First-principles data

## AlMe2Cl adsorbed on hydroxylated monoclinic ZrO2(001), with 7.5 bridging OH per nm², molecular adsorbate, areal density 0.93 nm⁻²
RPBE-D3//r2SCAN+rVV10 results
remark: not checked against measurements
adsorption energy (against half a free [AlMe2Cl]2 molecule): -1.14 eV

## gas-phase dissociation GaMe2(StBu) → GaMe2 + StBu
r2SCAN-D4//ωB97X-D3(BJ) results
remark: not checked against measurements
bond dissociation energy at 0 K: 3.52 eV

## non-crystalline Hf₀.₅Zr₀.₅O₂ layer over a non-crystalline SiO₂ underlayer, Zr atom (bonded to 7 O at 2.04 to 2.36 Å; 0.3 Å into the amorphous Hf0.5Zr0.5O2 from the interface) in a stack
PBEsol ΔSCF on HSE06 geometries results
remark: atoms' shifts narrowly missed their lab check; one small model of the interface
core-level Zr 3d binding-energy shift (relative to the mean line inside the amorphous Hf0.5Zr0.5O2): 0.77 eV
initial-state part of the Zr 3d shift (relative to the mean line inside the amorphous Hf0.5Zr0.5O2): 0.63 eV
final-state (screening) part of the Zr 3d shift (relative to the mean line inside the amorphous Hf0.5Zr0.5O2): 0.14 eV

## diamond cubic silicon, lithium–vacancy complex (Liᵢ–V_Si), total magnetic moment 3 μB for q = 0 and 2 μB for q = -1
DD-r2SCAN results
remark: the spin is unsure; such values missed their lab check
vertical emission energy if radiative (electron capture at charge 0): 0.29 eV
vertical photoionization energy (electron release from charge -1): 0.62 eV
vertical emission energy if radiative (hole capture at charge -1): 0.53 eV
vertical photoionization energy (hole release from charge 0): 0.86 eV

## polar orthorhombic (Pca21) ZrO2 with Ba on 3.12% of the cation sites and compensating vacancies on 1.56% of the O sites, (001) film at -1% biaxial strain, one quasi-random Zr31BaO63 cell, uniform polarization reversal with oxygen crossing the cation planes, through Pbcm
r2SCAN+rVV10 results
volume per cation site (at the transition state): 33.28 Å³
calculated band gap (at the transition state): 3.92 eV

## splitting of surface-bound Si₂H₆ into 2 surface-bound SiH₃ fragments on rhodium(111) with a pre-existing chlorine coverage of 6.0 atoms per nm², slab area 1.01 × 10⁻¹⁴ cm² per cell
RPBE//rev-vdW-DF2 results
remark: a bond is so stretched that an adsorbate may be little more than its pieces; an adsorbed state may be short-lived; the path may rise further; only an estimate, as no saddle converged; further bonds break past the saddle; the top lies below the separated reactants or products
reverse activation barrier from the separately adsorbed products: 2.24 eV

## gaseous SbO2(OH), name: hydroxodioxoantimony
binary-encounter-Bethe (BEB) theory on Hartree-Fock orbitals with an ωB97M-V threshold results
remark: not checked against measurements
total electron-impact ionization cross section at 12 eV: 0.0434 Å²
total electron-impact ionization cross section at 15 eV: 0.462 Å²
total electron-impact ionization cross section at 20 eV: 1.93 Å²
total electron-impact ionization cross section at 30 eV: 4.38 Å²
total electron-impact ionization cross section at 50 eV: 6.72 Å²
total electron-impact ionization cross section at 70 eV: 7.51 Å²

## methylated amorphous SiO2 (a model of SiOCH), with 2.8 Si-CH3 and 1.4 OH per nm², reaction nPrCOOH → C4H7O2* + H* (by O-H scission, opening one of the surface's Si-O bonds; nPrCOOH = butanoic acid), 1.45 nm² cell, gas at 10 Pa
transition-state theory on optB88-vdW//r2SCAN+rVV10 results
remark: r2SCAN+rVV10 missed its lab check on sticking probabilities; one patch of a glass that a learned potential made; the slab may have a lower form; with estimated vibrations
log10 of the rate constant of the reaction from the adsorbed state in s⁻¹ (250 °C): -4.3

## ordered Hf₀.₅Zr₀.₅O₂ in Pc, monoclinic, lanthanum replacing hafnium, polar orthorhombic phase, Hf and Zr in alternate (001) planes, charge +2, spin 3/2, about C1 symmetry, nucleus: O with 1 O at 2.08 Å, 1 Hf at 2.11 Å, 1 Zr at 2.11 Å and 1 La at 2.32 Å, 5.2 Å from the atom with the most spin
r2SCAN on HSE06 geometries results
remark: a lower, rearranged state exists; the defect's images may have set the spin's place
quadrupole coupling eQVzz/h of ¹⁷O: -7.97 MHz
net spin on the atom (in its Voronoi cell): 0.490 electrons

## Si4O5N2 on Si(001), Si dangling bond (backed by three Si, a model of the Pb1 centre) near the interface, 1.1 Å into the Si from interface 2
TASK results
remark: one site in one model; the same calculation in HSE06 failed its lab check
transition level above valence band of Si (0/-1): 0.98 eV

## gas-phase reaction SiHMe3 → SiMe2 + CH4
PBE0-D3(BJ) results
remark: the same calculation in ωB97M-V missed its lab check
activation enthalpy at 298 K (one step): 304.3 kJ/mol
activation entropy at 298 K and 1 bar (one step): 13 J/(mol K)

## N(CH3)2 adsorbed on Si-terminated hexagonal MoSi2(10-11)
r2SCAN+rVV10//rev-vdW-DF2 results
remark: the same calculation in rev-vdW-DF2 missed its lab check
formation energy (against CH4(g), NH3(g) and H2(g)): 0.92 eV

## β-Si₃N₄(0001) with NH₂ and NH coverages of 6.0 and 6.0 nm⁻², band of the antisymmetric Si-N stretch of NH bonded to two Si (one mode per cell) at the reacting site after the step N-H* + SiMe3Cl → N-SiMe3* + HCl, computational cell 1.5 nm² in area
DFT-PBEsol results
remark: not checked against measurements; the product may have lower forms
infrared intensity (per cell, field normal to the surface): 110 km/mol

## non-crystalline Al₂O₃ layer over a non-crystalline InGaZnO₄ underlayer, In atom (bonded to 6 O at 2.08 to 2.42 Å; 3.3 Å from the defect's centre; 4.4 Å into the amorphous InGaZnO4 from the interface) at a Ga vacancy with added 2 H (charge -1; 2.0 Å into the amorphous InGaZnO4 from the interface) in a stack
r2SCAN ΔSCF on HSE06 geometries results
remark: atoms' shifts narrowly missed their lab check; one small model of the interface; includes a wider rearrangement of the stack; a lower structure may be missing
core-level In 3d binding-energy shift (relative to the mean line inside the amorphous InGaZnO4 without the defect): -0.14 eV

## Ta2C in P-3m1, H migration by the interstitial mechanism, at the highest saddle for diffusion in three dimensions, H next to 1 C
DFT-r2SCAN results
remark: rough, from a coarse k-mesh
relaxation volume: 3.2 Å³

## the reaction BHN(C(CH3)(NCH3))(CH3)* → BN(C(CH3)(NCH3))(CH3)* + H* on Ru(0001)
rev-vdW-DF2 results
remark: not checked against measurements
reaction energy (each species adsorbed separately): -0.01 eV

## defect complex of Sn_Ga and H near the interface of amorphous HfO₂ on amorphous InGaZnO₄, depth in a-InGaZnO₄ = 6.2 Å, relative to interface 1
HISS results
remark: one site in one model; one charge is only metastable; the glass itself may hold the carrier; the same calculation in HSE06 missed its lab check
transition level above valence band of amorphous InGaZnO4 (+2/+1): 4.42 eV
transition level above valence band of amorphous InGaZnO4 (+2/0): 3.62 eV

## pristine Pt(111), one impact of a neutral 14.3 eV Xe atom, projectile launched 45° from the normal, aimed to miss one top-layer platinum atom by 1.37 Å and another by 0.74 Å, 0 K substrate
r2SCAN molecular dynamics results
remark: one trajectory, not a mean
kinetic energy of the atoms that stay (at the run's end, after 355 fs): 2.64 eV
gain in potential energy (at the run's end, after 355 fs): 1.71 eV
energy carried off by the damping that stands for the surrounding solid (at the run's end, after 355 fs): 1.27 eV

## monoclinic (P21/c) ZrO2 with Lu on 12.5% of the cation sites and Nb on 12.5% of the cation sites, stress-free, one quasi-random Zr24Lu4Nb4O64 cell
DFT-r2SCAN results
remark: not checked against measurements
energy relative to the polar Pca21 phase: -38.0 meV per formula unit

## the gas-phase protolysis GeH4 + HCl → GeH3Cl + H2
transition-state theory with Eckart tunneling on PBE0-D3(BJ)//ωB97X-D3(BJ) results
remark: the same calculation in ωB97M-V missed its lab check on rates
log10 of the rate constant in cm³ molecule⁻¹ s⁻¹ (100 °C, high-pressure limit): -33.4
log10 of the rate constant in cm³ molecule⁻¹ s⁻¹ (200 °C, high-pressure limit): -28.8
log10 of the rate constant in cm³ molecule⁻¹ s⁻¹ (300 °C, high-pressure limit): -25.8
log10 of the rate constant in cm³ molecule⁻¹ s⁻¹ (400 °C, high-pressure limit): -23.6

## reaction ZrCl(OH)₂⁺(g) → Zr(OH)₂(g) + Cl⁺(g)
ωB97M-V//ωB97X-D3(BJ) results
remark: not checked against measurements; a ground state's spin is unsure
dissociation energy at 0 K: 11.63 eV

## gas-phase fragmentation reaction [Ir(SiH₃)(CO)₃]⁺ → [SiH₃]⁺ + Ir(CO)₃
ωB97M-V//ωB97X-D3(BJ) results
remark: not checked against measurements
dissociation energy at 0 K: 2.98 eV

## a-GaZnO (Ga:Zn = 1:2), metal with a share of the trapped electrons at an O vacancy (charge 0)
LAK on r2SCAN geometries results
remark: such values missed their lab check; a learned potential made the glass
size of the quadrupole coupling C_Q of ⁶⁷Zn (mean over 4 sites where that is Zn): 19.9 MHz
size of the quadrupole coupling C_Q of ⁶⁷Zn (lowest of 4 sites where that is Zn): 9.0 MHz
size of the quadrupole coupling C_Q of ⁶⁷Zn (highest of 4 sites where that is Zn): 38.6 MHz
scatter (1σ) of the size of the quadrupole coupling C_Q of ⁶⁷Zn (over 4 sites where that is Zn): 13.9 MHz

## LiRuGa₂ in Fm3̄m, cubic
RPBE results
lattice constant a: 6.116 Å
measured: a = 6.077 Å (diffraction)

## a-InGaZnO (In:Ga:Zn = 1:1:4), Zn atom (neighbours O at 1.95, 1.96, 1.97 and 2.01 Å; H at 1.77 Å; nearest metal Zn at 2.92 Å; 1.77 Å from the defect) at interstitial H (charge 0; as H on metal; nearest metals Zn at 1.8 Å, Zn at 2.0 Å, In at 2.4 Å, Zn at 2.6 Å and In at 3.0 Å)
HSE06 on r2SCAN geometries results
remark: a learned potential made the glass; the structure isn't a minimum in HSE06; the isotropic part lacks core polarization; this form is never the stable one in HSE06
isotropic ⁶⁷Zn hyperfine coupling: -62.4 MHz
principal ⁶⁷Zn hyperfine value (smallest in size): -46.6 MHz
principal ⁶⁷Zn hyperfine value (middle in size): -64.3 MHz
principal ⁶⁷Zn hyperfine value (largest in size): -76.4 MHz

## the reaction CH3C* → CH3* + C* on Al/Ni-terminated NiAl(110)
RPBE//rev-vdW-DF2 results
activation barrier from the adsorbed reactant: 1.55 eV

## β-ZrF₄(100) slab, reaction ZrH2* + 2 F* → Zr vacancy + ZrH2F2(g) at a top Zr atom (originally bonded to 6 F), periodic surface cell, 1.54 nm² in area
ωB97M-V//r2SCAN+rVV10 results
remark: not checked against measurements
desorption energy of the etch product: 3.50 eV

## interstitial F in amorphous In-Ga-Zn oxide (In:Ga:Zn = 2:1:1), at a site where it rests at charge -1 as a fluoride ion, with F bonded to Zn at 2.10 Å, Zn at 2.19 Å, In at 2.26 Å, Fermi level at the conduction band minimum, against ½F2
DFT-HSE06 results
remark: a learned potential made the glass; not checked against measurements; one site in one model
formation energy (charge -1): -2.88 eV

## wurtzite aluminum nitride in P6₃mc, hexagonal, interstitial hydrogen atom, charge 0, spin 1/2, about C3v symmetry, nucleus: Al with 4 N at 1.88 to 1.90 Å, 3.69 Å from the atom with the most spin, mean of 3 alike
DD-PBE0 on HSE06 geometries results
remark: this charge is never the stable one
quadrupole coupling eQVzz/h of ²⁷Al: 1.86 MHz
net spin on the atom (in its Voronoi cell): 0.004 electrons

## aluminum oxide, O primary knock-on atom (PKA), corundum structure, PKA coordinated by 4 Al, 190-atom supercell, T = 0 K, recoil direction about 3° from [112̄0] and 24° from the direction to a bonded neighbor, impact parameter 0.2 Å with the O atom 4.8 Å ahead, single trajectory at a PKA energy of 42.8 eV
HSE06 on r2SCAN geometries results
remark: not checked against measurements
energy stored in the relaxed damage: 11.42 eV

## 4H-SiC in P63mc, C on Si's site next to interstitial C, 4H polytype, charge +2, on the Si site with 4 C at 1.88 to 1.89 Å, atom: Si with 4 C at 1.87 to 2.03 Å, 3.1 Å from the defect
DFT-r2SCAN results
Bader charge of Si (ground state): 2.67 e
change in the Bader charge of Si (from the perfect crystal): -0.07 e

## F on O's site in amorphous InGaZnO4 (cooled at 270 K/ps), charge -1, as a fluoride ion, with two electrons trapped near it, with F bonded to Zn at 1.97 Å, Zn at 2.07 Å, In at 2.19 Å
DFT-r2SCAN results
remark: a learned potential made the glass; in a larger cell the conduction band may take its electrons
highest harmonic wavenumber of the defect's atoms, with the host held: 412 cm-1
Bader charge of that F: -0.80 e